First-principles data

| formula | space group | case | functional | remark | electron affinity [eV] | measured |
|---|---|---|---|---|---|---|
| MgSiPAs | - | (010) film, about 8 Å thick ({110} on the underlying tetragonal axes), with Sb for the outermost As | DFT (LDA) | - | 4.45 | - |
| MoW$_4$S$_7$Se$_3$ | Cm | 2D sheet, 2L | DFT (LDA) | doubtful | 4.40 | - |
| CdMg$_2$N$_2$(110) surface | I4/mmm | thickness t = 4.4 Å | DFT (LDA) | - | 3.79 | - |
| CdMgS$_2$(100) surface | Pna2$_1$ | thickness t = 3.5 Å | DFT-HSE06 | - | 2.89 | - |
| potassium iododichloride(001) surface | C2/c | thickness t = 17.3 Å | DFT-HSE06 | - | 3.55 | - |
| SnVHfS$_6$ | Cm | 2D sheet, 2L | HSEsol | doubtful | 5.99 | - |
| GaSr$_2$SbP(010) surface | P2$_1$/m | thickness t = 8.8 Å | DFT-r2SCAN | - | 3.11 | - |
| InGaPSb | P3m1 | (11-20) surface, 8.4 Å film | DFT-r2SCAN | - | 3.84 | - |
| RbKSb2S4 | C2 | (100) surface, 15.2 Å film | AM05 | - | 2.45 | - |
| Mo$_2$WSn$_2$S$_{10}$ | Cm | 2D sheet, 1-layer | DFT (LDA) | - | 5.58 | - |
| cadmium monosulfide(11-20) surface | R3m | thickness t = 4.1 Å | DFT-r2SCAN | - | 3.67 | CdS (P63mc): electron affinity = 4.8 eV (single crystal, photoemission) |
| Sb4Se3Te3 | - | Si substituting for Sb (site 2 of 4) in a sheet, 1 in 8 | DFT-r2SCAN | doubtful | 4.90 | - |
| AgLiC$_2$(11-20) surface | P-6m2 | thickness t = 5.6 Å | DFT-HSE06 | - | 3.52 | - |
| FrAuSe | Cmcm | (100) surface, 3.6 Å film | sX-LDA | - | 2.61 | - |
| RbBS$_3$(001) surface | P2$_1$/c | thickness t = 11.2 Å | HISS | - | 2.06 | - |
| Bi$_2$S$_2$Se | - | As-for-Se substitution (AsSe) in a sheet, 1 of 7 replaced | DFT-HSE06 | - | 6.31 | - |